Simulation summary

Calculations on LaRhGe [Pnma, #62] with r²SCAN yield a formation energy of -0.95 eV/atom.

When LuOCl (R-3m) is measured, the formation enthalpy is -976.9 kJ/mol (powder, average of published experimental values). Calculations on LuOCl [R-3m, #166] with HSE06 yield a formation energy of -3.22 eV/atom.

With HSE06, we obtain for Li2Be2O3 [I213, #199] a net magnetic moment of 0.00 μB/atom.

With r2SCAN+rVV10, we obtain for TlAlSe2 [I4/mcm, #140] a formation energy of -0.88 eV/atom.

With DD-r2SCANH with spin-orbit coupling, we obtain for Ba3HfSn2O9 [P-3m1, #164] a computed band gap of 5.45 eV.

Calculations on RbVCl3 [P63/mmc, #194] with GGA-PBE yield a net magnetic moment of 0.00 μB/atom.

Calculations on Sr3Fe2O4Cl2 [I4/mmm, #139] with PBEsol+DMFT at 600 K, paramagnetic yield a largest instantaneous local moment along one axis by DMFT of 3.85 μB, a paramagnet's largest lasting local moment along one axis by DMFT of 3.8 μB and a gap of the paramagnet by DMFT of 1.8 eV.

Calculations on ZnAu2RhO4 [P2/m, #10] with PBEsol, Reuss's bound at 300 K yield a Reuss bulk modulus at 300 K by PBEsol of 145.5 GPa.